Simulation summary

Formula & Space group & Case & Theory & Calculated band gap [eV] & measured \\
\hline
Pb$_3$NiO$_4$ & R-3c & - & PBEsol & 0.37 & - \\
Cs$_4$TlAs$_3$ & Pmm2 & - & HSE06 & 0.00 & - \\
Ti4NbMoNi2 & P4/mmm & - & OFR2 & 0.00 & - \\
NbMoCu$_2$Al$_4$ & P-4m2 & - & v2-sregTM & 0.00 & - \\
HoLa2O4Cl & P4/mmm & - & PBEsol & 0.57 & - \\
Ba$_3$Zn$_2$Sn$_4$ & C2/m & (001)-plane biaxial strain: -1% & HSE06 & 0.00 & - \\
BaSb$_4$O$_6$ & P4/mmm & - & HSEsol & 0.00 & - \\
CGa$_4$Cl$_6$O & R3m & at 1 gigapascals & evGW0@PBEsol & 4.69 & - \\
NiTe$_2$ & Cmcm & - & HSE12s & 0.00 & NiTe2 (P-3m1): band gap 0 eV (a metal, no gap) \\
HfNbS$_4$ & P2/m & - & HSE06+D3(BJ) & 0.00 & - \\
Ag3Au3O4 & R-3m & +3.6% uniaxial strain along [0001] & TASK & 0.00 & - \\
BaCaSb & P4/nmm & - & PBEsol+D3(BJ) & 0.00 & - \\
RhAsS & Pmn21 & - & sX-LDA & 0.59 & RhAsS (phase not stated): band gap 1.2 eV \\
Y$_2$TiCu$_6$ & P6/mmm & - & LDA & 0.00 & - \\
HfTa3Nb2Ru6 & P4mm & - & HSE06 & 0.00 & - \\
Fe$_2$CuAlC & P4/mmm & - & PBEsol & 0.00 & - \\